Computed values

1. HfSTe, sheet, +0.75% biaxial strain in its plane: DFT-PBE (remark: without LO-TO splitting) highest optical phonon frequency at Γ 293 cm^-1
2. hexagonal SrPtSb in P-6m2, No. 187, -0.75% biaxial strain in the (0001) plane: PET-OMat-S (machine-learned potential) (remark: without LO-TO splitting) highest optical phonon frequency at Γ 185 cm^-1
3. ordered MoSe0.5S1.5, sheet, -0.8% biaxial strain in its plane: GFN1-xTB (tight binding) (remark: without LO-TO splitting) highest optical phonon frequency at Γ 399 cm^-1
4. tetragonal YNi2P2 in I4/mmm, No. 139: PET-OMat-S (machine-learned potential) (remark: without LO-TO splitting) highest optical phonon frequency at Γ 388 cm^-1
5. SrLaGaO4 in I4mm: DFT-PBEsol (remark: without LO-TO splitting) highest optical phonon frequency at Γ 649 cm^-1 [measured: SrLaGaO4 (alloy, I4/mmm): highest zone-centre phonon = 663.2 cm⁻¹ (300 K, infrared reflectance fit)]
6. AlB2-type hafnium diboride, +1.6% biaxial strain in the (0001) plane: MACE-MPA-0 (machine-learned potential) (remark: without LO-TO splitting) highest optical phonon frequency at Γ 685 cm^-1
7. hexagonal RbPb2PBr2 in P-6m2, No. 187: DFT-r2SCAN (remark: without LO-TO splitting) highest optical phonon frequency at Γ 219 cm^-1
8. orthorhombic Na2TaNbO6 in Pmm2, No. 25: DFT-PBEsol (remark: without LO-TO splitting) highest optical phonon frequency at Γ 879 cm^-1
9. tetragonal Sr3ZrTi2O9 in P4/mmm, No. 123: rigid-ion Morse (force field) (remark: without LO-TO splitting) highest optical phonon frequency at Γ 1021 cm^-1
10. D022 titanium trialuminide in I4/mmm, No. 139, at 6 GPa: DFT-PBEsol (remark: without LO-TO splitting) highest optical phonon frequency at Γ 375 cm^-1
11. trigonal ordered ZnS0.5Se0.5 in P3m1, No. 156, at 3 GPa: r2SCAN+D3(BJ) (remark: without LO-TO splitting) highest optical phonon frequency at Γ 355 cm^-1
12. orthorhombic Co2Ru3Al5 in Cmmm, No. 65: PET-OMat-S (machine-learned potential) (remark: without LO-TO splitting) highest optical phonon frequency at Γ 378 cm^-1